Simulation summary

Task: estimate the rVV10 result for ordered SnS1.5Se0.5 (C2/m) (remark: without LO-TO splitting).
Answer: maximum zone-center phonon frequency (no LO-TO splitting) 302 cm⁻¹

Q: What does AM05 give for Zn2PtNiSr4N2 (I4/mmm)?
A: The formation energy from the elements is -0.37 eV/atom.

Q: What does PBEsol give for AlScSr2O6 (Fm-3m)?
A: The electronic density of states near the Fermi level (within about 0.2 eV) is 0.803 states/eV per atom, the Voigt–Reuss–Hill shear modulus is 65.52 GPa, the polycrystalline Young's modulus (Hill) is 171.2 GPa, the C11 is 283.2 GPa, the C12 is 79.63 GPa and the C44 is 48.41 GPa.

Q: What does GFN1-xTB (tight binding) give for B4N2PAs (R3m)?
A: The mean atomic volume is 9.3 Å³/atom.

Q: What does r2SCAN give for WO3 (P2_1/c)?
A: The formation energy from the elements is -2.31 eV/atom.
When WO3 (monoclinic, P21/c) is measured, the formation enthalpy is -842.7 kJ/mol (298 K).

Task: estimate the DD-RSH-CAM result for Zn3BeTe4 (P-4m2).
Answer: theoretical bandgap energy 2.97 eV

Q: What does HSE06+D3(BJ) give for TaO2 (P-3m1)?
A: The theoretical bandgap energy is 0.00 eV.
In the lab, TaO2 (P42/mnm) shows a band gap of 0.3 eV (film, spectroscopic ellipsometry).

Task: estimate the r2SCAN result for Li2CdSiSeS2Te (P1).
Answer: effective mass of electrons 0.24 m₀